First-principles data

HSE06@PBE run on Zr3GeO8 (space group Cmmm, #65) finished: calculated E_g^dir = 4.047 eV
PET-OMat-S (machine-learned potential) run on AlGa2P2As (space group Imm2, #44) finished: G_VRH = 45.23 GPa, modulus of elasticity (Hill average) = 112.2 GPa
PBE run on monoclinic Na2CO3, (001) biaxial strain, ε = -1.5% finished: E_strain = 2.129 meV/atom, mean in-plane stress σ_∥ (positive = tensile) = -1.711 GPa
r2SCAN run on HgSr2B2O6 (space group R-3m, #166) finished: average volume per atom = 13.2 Å³ per atom
LDA run on SnHfSr2O6 (space group I4/m, #87), uniaxial [110] strain of -1% finished: lattice parameter c = 8.178 angstrom, ρ = 7.323 g/cc, avg. NN distance r_NN = 2.137 angstrom, minimum first-shell coordination distance d_min of O = 2.020 angstrom, d_max from O to its first coordination shell = 2.049 angstrom, average transverse strain = 0.209 %
r2SCAN run on NbMoAs4 (space group Cm), -1.2% uniaxial strain along [010] finished: length of lattice vector a = 9.230 angstrom, b-axis length = 3.336 angstrom, lattice parameter c = 7.802 angstrom, ρ = 7.726 g/cc, avg. NN distance r_NN = 2.583 angstrom, minimum first-shell coordination distance d_min of Nb = 2.649 angstrom
optB88-vdW run on NiFeB (space group Fmmm, #69), -3% biaxial (010) strain at constant perpendicular cell length finished: density of states within about 0.2 eV of the Fermi energy = 0.891 states/eV per atom, DOS spin polarization near E_F = -9.55 %, max. atomic spin moment m_s = 1.447 μB
PBE run on LuF3 (space group Pm-3m, #221), lattice fixed to that of ScF3 finished: wavenumber of the lowest-lying optical phonon at the Brillouin zone centre (negative if imaginary) = -72.00 cm^-1, average ε_∞ = 2.013, static refractive index n(0) averaged over directions = 1.419, optical birefringence (extraordinary minus ordinary) = 0.000 [experiment: unstrained LuF3 (Pnma): electronic permittivity = 2.453 (along c, 295 K, polarized infrared reflectance), refractive index = 1.525 (at 589 nm, only one index listed)]